First-principles data

AM05 predicts that Ca2SeTe (space group P4/mmm) has a theoretical bandgap of 1.67 eV.

HSE06 gives Th2N2Se (space group P-3m1) (-2% uniaxial strain along [1-100]) a theoretical bandgap of 2.31 eV.

As measured, unstrained RhPdO2 (R-3m) has a band gap of 0 eV (metallic, no gap). HSE06 gives delafossite RhPdO2 (uniaxially strained by -2% along [11-20]) a theoretical bandgap of 0.00 eV.

HSE06 gives BaGa3Cd (space group I4mm) a theoretical bandgap of 0.00 eV.

HSE06 predicts that Pd2CuIn (space group P4/mmm) (on the lattice of Ag2CuIn) has a theoretical bandgap of 0.00 eV.

HSE06 gives Au5InF8 (space group I-4) (on the lattice of Ag5InF8) a theoretical bandgap of 0.00 eV.

In the lab, InAs (wurtzite, P63mc) shows a band gap of 0.48 eV (nanostructure, 10 K, polarized photocurrent spectroscopy). r2SCAN predicts that wurtzite indium arsenide (remark: doubtful: the gap is so narrow that the bands may be crossed or inverted) has a theoretical bandgap of 0.13 eV.

PBEsol gives BaMgAu2Zn2 (space group P-3m1) (on the lattice of BaMgAu2Al2) a theoretical bandgap of 0.00 eV.